Simulation summary

With LDA, we obtain for Ga2SeS (R3m) (+2% biaxial strain in the (0001) plane) a lowest optical phonon at the zone centre (negative if imaginary) of 64.02 cm⁻¹.

With PET-OMAD-S (machine-learned potential), we obtain for Hg2Zn5S7 (R3m) a volume of 21 Å³ per atom.

Calculations on La<sub>2</sub>Pt<sub>3</sub>RhSi<sub>4</sub> (P-4m2) with PET-OMAD-S (machine-learned potential) yield a bulk modulus of 145 GPa.

With PBEsol, we obtain for AlO<sub>3</sub>Si (P-31m) (+2% uniaxial strain along [1-100], other dimensions held) (remark: doubtful) a mean electron effective mass of 0.46 electron masses.

Calculations on monoclinic Cu<sub>2</sub>GeS<sub>3</sub> with HSE06 yield a calculated band gap of 1.4 eV. In experiments on it, the band gap is 1.59 eV (exciton photoluminescence).

Calculations on anatase O<sub>2</sub>Ti (+1.12% shear strain between [001] and [100]) with PBEsol yield a hole mass (harmonic mean over directions) of 1.420 m_e, an energy relative to the unstrained cell of 0.206 meV/atom and a shear stress of 0.525 GPa. Experiment gives unstrained O2Ti (anatase, I41/amd) a hole mass of 0.8 m_e (298 K).

Calculations on GdMoO<sub>4</sub> (I4<sub>1</sub>/amd) with HISS yield a largest spin moment on one atom of 6.885 μB.

With PBEsol, we obtain for InIr<sub>4</sub>TlU<sub>4</sub> (P4/m) (+0.75% biaxial strain in the (001) plane) a net magnetic moment of 0.3 μB per atom.

With DSH, we obtain for CS<sub>2</sub> (Cmce) (+4.5% biaxial strain in the (010) plane) a calculated smallest direct gap of 6.241 eV.

With SCAN, we obtain for HfPtO4 (I41md) (remark: doubtful: it includes the strain energy of another functional's geometry) a formation energy of -2.3 eV per atom.

With PBEsol, we obtain for NbSnSi6C4Ge4 (Amm2) a volume of 16 Å³ per atom.

Calculations on AuS (C2/m) with PBEsol+D3(BJ) (remark: doubtful: it relaxed to a cell whose proportions differ from the given one's by over 8%) yield a formation energy of -0.1 eV per atom.

Calculations on tetragonal lanthanum chromate(V) (I41/a) with PBEsol yield a net magnetic moment of 0.2 μB per atom.

With PET-OMAD-S (machine-learned potential), we obtain for Cu<sub>8</sub>Pd (I4/mmm) (+2.4% uniaxial strain along [001]) an energy relative to the unstrained cell of 1.706 meV/atom and a uniaxial stress, positive in tension of 2.035 GPa.

With PBEsol+DMFT, we obtain for HfPd8 (I4/mmm) a largest lasting moment of a d shell in the paramagnet of 0.045 μB, a largest instantaneous moment of a d shell of 0.703 μB and a mass enhancement of the quasiparticles of 1.082.

With optB88-vdW, we obtain for BaSb<sub>2</sub>Zn (P4/nmm) a formation energy of -0.6 eV per atom.

Calculations on La<sub>2</sub>O<sub>6</sub>SnSr (R3) with HSE06 (remark: doubtful) yield a hole mass (harmonic mean over directions) of 1.673 m_e.

Calculations on Au<sub>2</sub>Zr<sub>3</sub> (I4/mmm) with PET-MAD-S 1.6 (machine-learned potential) yield an elastic constant C44 of 64.00 GPa, a Poisson's ratio (Hill average) of 0.321, a longitudinal speed of sound in a polycrystal of 3.837 km/s, a transverse speed of sound in a polycrystal of 1.972 km/s and an elastic Debye temperature of 239.7 K.

Calculations on RbSnTe2 (I4/mcm) with LAK yield a density of states within about 0.2 eV of the Fermi level of 0.308 states/eV per atom.

Calculations on BiCu<sub>2</sub>In<sub>3</sub> (Fmm2) with PBEsol yield a formation energy of 0.0 eV per atom.

With LC-ωPBE, we obtain for AlSe<sub>4</sub>W (C2/m) (remark: doubtful) a calculated smallest direct gap of 4.226 eV.

With PBEsol+SOC, we obtain for Fe<sub>4</sub>Pt (I4/m) (spins up-up-down) a largest spin moment on one atom of 2.519 μB, a largest orbital moment on one atom, in size of 0.054 μB and an energy relative to the parallel start of 236.5 meV per Fe atom.

With HSE06@PBE, we obtain for HfSi2O6 (C222) (at 5 GPa) a calculated smallest direct gap of 7.039 eV.

Calculations on AlAs<sub>7</sub>Ga<sub>4</sub>In<sub>2</sub> (R3m) with PBEsol yield a formation energy of -0.3 eV per atom.